With DFT-r2SCAN, we obtain for Gd₁₂Ru₂Cu₃Ag₂ (space group Imm2) (remark: the magnetic order is undecided) a largest site-resolved magnetic moment of 7.22 μB, a magnetization of 2.18 T, a magnitude of the spin polarization at the Fermi level of 10 % and an energy of the lowest non-ferromagnetic order relative to the ferromagnetic state of 1 meV per magnetic atom.
Calculations on Mn₂VSn (space group Fm-3m) with DFT-PBEsol yield a largest site-resolved magnetic moment of 0.74 μB, a magnetization of 0.21 T and a magnitude of the spin polarization at the Fermi level of 87 %.
Calculations on K4TiMn2As4 (space group I-42m) with r2SCANh yield a largest site-resolved magnetic moment of 4.33 μB, a magnetization of 0.00 T and an energy of the lowest non-ferromagnetic order relative to the ferromagnetic state of -27 meV per magnetic atom.
With DFT-r2SCAN, we obtain for Lu₃UN₄ (space group I4/mmm) a largest site-resolved magnetic moment of 1.29 μB, a magnetization of 0.00 T, a magnitude of the spin polarization at the Fermi level of 0.0 % and an energy of the lowest non-ferromagnetic order relative to the ferromagnetic state of -49 meV per magnetic atom.
With r2SCAN+rVV10, we obtain for Ti₄NiBi₂ (space group I4/mcm) a largest site-resolved magnetic moment of 0.44 μB, a magnetization of 0.00 T, a magnitude of the spin polarization at the Fermi level of 0.0 % and an energy of the lowest non-ferromagnetic order relative to the ferromagnetic state of -10.7 meV per magnetic atom.
Calculations on La2MnRhO6 (space group P21/c) with r2SCAN+U yield a largest site-resolved magnetic moment of 3.31 μB, a magnetization of 0.00 T and an energy of the lowest non-ferromagnetic order relative to the ferromagnetic state of -6.3 meV per magnetic atom. In the lab, LaRh0.5Mn0.5O3 (perovskite, partially B-site disordered, Pnma) shows a saturation moment per atom of 0.34 μB (film, 10 K, SQUID magnetometry).
Calculations on zinc-blende MnO with r2SCAN+U yield a largest site-resolved magnetic moment of 3.99 μB, a magnetization of 0.00 T and an energy of the lowest non-ferromagnetic order relative to the ferromagnetic state of -178 meV per magnetic atom. Measurements on MnO (Fm-3m) find an ordered moment of 4.79 μB (for Mn).
Calculations on eskolaite (Cr₂O₃) with r2SCAN+U yield a largest site-resolved magnetic moment of 2.40 μB, a magnetization of 0.00 T and an energy of the lowest non-ferromagnetic order relative to the ferromagnetic state of -46 meV per magnetic atom. When it is measured, the ordered moment is 2.76 μB (corundum, for Cr, extrapolated to 0 K).
With DFT-r2SCAN, we obtain for Zr₂Mn₃Ni (space group R-3m) a largest site-resolved magnetic moment of 3.22 μB, a magnetization of 0.90 T, a magnitude of the spin polarization at the Fermi level of 14 % and an energy of the lowest non-ferromagnetic order relative to the ferromagnetic state of 24 meV per magnetic atom.
Calculations on GdCl₃ (space group P6₃/mmc) with DFT-r2SCAN yield a largest site-resolved magnetic moment of 6.97 μB, a magnetization of 0.90 T and an energy of the lowest non-ferromagnetic order relative to the ferromagnetic state of 0.0 meV per magnetic atom. When GdCl3 (Y(OH)3 type, P63/m) is measured, the saturation magnetisation is 0.844 T.
Calculations on Ca₄NiO₅ (space group P2₁/m) with r2SCAN+U (remark: the magnetic order is undecided) yield a largest site-resolved magnetic moment of 1.71 μB, a magnetization of 0.18 T and an energy of the lowest non-ferromagnetic order relative to the ferromagnetic state of 0.0 meV per magnetic atom.
Calculations on MnCoGe (space group Ima2) with DFT-r2SCAN yield a largest site-resolved magnetic moment of 3.49 μB, a magnetization of 1.31 T, a magnitude of the spin polarization at the Fermi level of 4 % and an energy of the lowest non-ferromagnetic order relative to the ferromagnetic state of 111 meV per magnetic atom. When MnCoGe (Pnma) is measured, the saturation moment per atom is 1.387 μB (polycrystal, 5 K, SQUID magnetometry). When MnCoGe (hexagonal Ni2In-type, P63/mmc) is measured, the ordered moment is 2.4 μB (for Mn, NMR).
Calculations on CsBiFe₂O₅ (space group P4/mmm) with r2SCAN+rVV10 yield a largest site-resolved magnetic moment of 3.57 μB, a magnetization of 0.00 T and an energy of the lowest non-ferromagnetic order relative to the ferromagnetic state of -362.4 meV per magnetic atom.
Calculations on Fe₂NiAl (space group F-43m) with DFT-r2SCAN yield a largest site-resolved magnetic moment of 2.86 μB, a magnetization of 1.27 T, a magnitude of the spin polarization at the Fermi level of 25 % and an energy of the lowest non-ferromagnetic order relative to the ferromagnetic state of 83 meV per magnetic atom. Experiment gives it a saturation moment per atom of 1.115 μB (inverse Heusler, Hg2CuTi type, SQUID magnetometry).
With r2SCAN+rVV10, we obtain for Cs₃Cm₂Br₉ (space group P-3m1) a largest site-resolved magnetic moment of 6.68 μB, a magnetization of 0.00 T and an energy of the lowest non-ferromagnetic order relative to the ferromagnetic state of -1 meV per magnetic atom.
With r2SCAN+U+rVV10, we obtain for SrCaFe₂O₄ (space group P4/mmm) a largest site-resolved magnetic moment of 3.36 μB, a magnetization of 0.00 T and an energy of the lowest non-ferromagnetic order relative to the ferromagnetic state of -133 meV per magnetic atom.
Calculations on EuCrO₃ (space group Pm-3m) with DFT-PBE yield a largest site-resolved magnetic moment of 6.45 μB, a magnetization of 1.33 T, a magnitude of the spin polarization at the Fermi level of 54 % and an energy of the lowest non-ferromagnetic order relative to the ferromagnetic state of -74 meV per magnetic atom.
With DFT-PBE, we obtain for Fe₇BC₂ (space group Cmc2₁) a largest site-resolved magnetic moment of 1.91 μB, a magnetization of 1.53 T, a magnitude of the spin polarization at the Fermi level of 38 % and an energy of the lowest non-ferromagnetic order relative to the ferromagnetic state of 74 meV per magnetic atom.
With r2SCAN+U, we obtain for KFeO₂ (space group R-3m) a largest site-resolved magnetic moment of 4.04 μB, a magnetization of 0.00 T and an energy of the lowest non-ferromagnetic order relative to the ferromagnetic state of -0.5 meV per magnetic atom. Measurements on KFeO2 (Pbca) find an ordered moment of 3.91 μB (for Fe).
With r2SCAN+rVV10, we obtain for kapellasite (Cu₃Zn(OH)₆Cl₂) (remark: the magnetic order is undecided) a largest site-resolved magnetic moment of 0.70 μB, a magnetization of 0.18 T and an energy of the lowest non-ferromagnetic order relative to the ferromagnetic state of 0.0 meV per magnetic atom.
Calculations on La2TiVO6 (space group R-3) with r2SCAN+U yield a largest site-resolved magnetic moment of 2.02 μB, a magnetization of 0.00 T and an energy of the lowest non-ferromagnetic order relative to the ferromagnetic state of -18 meV per magnetic atom.
With DFT-r2SCAN, we obtain for Sc₃Mn₃Fe₁₀As₈ (space group P4mm) a largest site-resolved magnetic moment of 3.92 μB, a magnetization of 0.00 T, a magnitude of the spin polarization at the Fermi level of 0.0 % and an energy of the lowest non-ferromagnetic order relative to the ferromagnetic state of -28 meV per magnetic atom.
Calculations on K₂Co₂Te₂Cl (space group Cmmm) with r2SCAN+rVV10 yield a largest site-resolved magnetic moment of 1.98 μB, a magnetization of 0.00 T and an energy of the lowest non-ferromagnetic order relative to the ferromagnetic state of -33 meV per magnetic atom.
Calculations on NaLiCrAs (space group P4/nmm) with DFT-r2SCAN yield a largest site-resolved magnetic moment of 3.93 μB, a magnetization of 0.00 T and an energy of the lowest non-ferromagnetic order relative to the ferromagnetic state of -368 meV per magnetic atom.
With DFT-r2SCAN, we obtain for FeGaF₆ (space group Fm-3m) a largest site-resolved magnetic moment of 4.05 μB, a magnetization of 0.00 T and an energy of the lowest non-ferromagnetic order relative to the ferromagnetic state of -15 meV per magnetic atom.
With r2SCAN+U, we obtain for TlCa2MnO5 (space group Ima2) a largest site-resolved magnetic moment of 3.08 μB, a magnetization of 0.00 T and an energy of the lowest non-ferromagnetic order relative to the ferromagnetic state of -89.5 meV per magnetic atom.
Calculations on Ca₆Bi₂As (space group P-62m) with DFT-r2SCAN yield a largest site-resolved magnetic moment of 0.19 μB, a magnetization of 0.13 T, a magnitude of the spin polarization at the Fermi level of 99 % and an energy of the lowest non-ferromagnetic order relative to the ferromagnetic state of 92 meV per magnetic atom.
Calculations on GdCuF6 (space group I4/m) with DFT-r2SCAN yield a largest site-resolved magnetic moment of 6.80 μB, a magnetization of 0.45 T and an energy of the lowest non-ferromagnetic order relative to the ferromagnetic state of -15 meV per magnetic atom.
Calculations on Li2MnV3O8 (space group R3) with r2SCAN+U yield a largest site-resolved magnetic moment of 3.96 μB, a magnetization of 0.00 T and an energy of the lowest non-ferromagnetic order relative to the ferromagnetic state of -2 meV per magnetic atom.
With DFT-r2SCAN, we obtain for BaFe₂S₃ (space group Amm2) a largest site-resolved magnetic moment of 3.10 μB, a magnetization of 0.00 T and an energy of the lowest non-ferromagnetic order relative to the ferromagnetic state of -192 meV per magnetic atom. In experiments on BaFe2S3 (Cmcm), the ordered moment is 1.043 μB (single crystal, for Fe, 4 K, single-crystal neutron diffraction).
With DFT-PBE, we obtain for Ca2Gd (space group P-3m1) a largest site-resolved magnetic moment of 7.35 μB, a magnetization of 0.00 T, a magnitude of the spin polarization at the Fermi level of 0.0 % and an energy of the lowest non-ferromagnetic order relative to the ferromagnetic state of -60 meV per magnetic atom.
Calculations on SrFeO(BO₃) (space group P-6) with r2SCAN+U yield a largest site-resolved magnetic moment of 3.84 μB, a magnetization of 0.00 T and an energy of the lowest non-ferromagnetic order relative to the ferromagnetic state of -133 meV per magnetic atom.